First-principles data

r²SCAN gives K2SrP4O12 [I-4] a formation energy of -2.60 eV/atom.
r2SCAN+rVV10 gives Y6P5 [C2/m] a formation energy of -1.72 eV/atom.
r²SCAN gives ZrCu4Ag [F-43m] a spread of the superconducting gap over the Fermi surface in r2SCAN of 34 %, a coherence length without defects in r2SCAN of 285 nm, a London penetration depth without defects in r2SCAN of 58 nm, a product of λ and the phonons' mean square energy in r2SCAN of 162 meV² and a logarithmic mean energy of the phonons that couple in r2SCAN of 16.3 meV.
r²SCAN gives LaIrCu [Pnma] a bulk modulus of 109 GPa.
r²SCAN predicts that HfNiSi [Pnma] has a density of 10.18 g/cm³, an energy above competing phases of -44 meV/atom, a cohesive energy of 6.14 eV/atom and a states at Fermi level of 0.12 per eV per atom.
Boltzmann equation in r2SCAN predicts that Mg2ZnS3 [Cc] has a ratio of the best direction's lattice thermal conductivity to the worst's at 300 K by the Boltzmann equation in r2SCAN of 1.20, a lattice thermal conductivity in its worst direction at 300 K by the Boltzmann equation in r2SCAN of 11.65 W/(m K), a mean width of the phonons, as a share of their frequency, in r2SCAN at 300 K of 0.9 % and a mean lattice thermal conductivity at 300 K by the Boltzmann equation in r2SCAN of 12.81 W/(m K).
r²SCAN gives V8GaC4 [C2/m] a density of 6.03 g/cm³, an energy above competing phases of 41 meV/atom, a cohesive energy of 5.97 eV/atom and a states at Fermi level of 0.69 per eV per atom.
r²SCAN predicts that Ti5Te4 [I4/m] has a formation energy of -0.79 eV/atom.
r²SCAN predicts that FeGa [Pm-3m] (no spin) has a volume of 11.6 Å³/atom. Experiment gives FeGa (R-3m) a volume of 13.33 Å³/atom (diffraction).
r²SCAN predicts that AgHg2AlTe4 [I-42m] has a magnetic moment of 0.00 μB/atom.
the Boltzmann equation for a metal (on r2SCAN's electron-phonon coupling, with PBEsol's spin-orbit correction) predicts that NiAs-type scandium monotelluride (spin-orbit: if heavy) has a phonon-limited resistivity at 300 K in r2SCAN, with any correction for spin-orbit coupling of 43.62 μΩ cm, a phonon-limited resistivity at 300 K along the best direction of 28.00 μΩ cm, a ratio of the highest to the lowest resistivity by direction of 2.16, a mean free path of electrons at 300 K in r2SCAN, with any correction for spin-orbit coupling of 4.8 nm, a Drude lifetime of the electrons at 300 K in r2SCAN, with any correction for spin-orbit coupling of 11.5 fs and a resistivity at 300 K of a square wire 8 nm wide in r2SCAN, with any correction for spin-orbit coupling of 38.3 μΩ cm.
vdW-DF-cx predicts that Bi3Te4 [R-3m] has a magnetic moment of 0.00 μB/atom.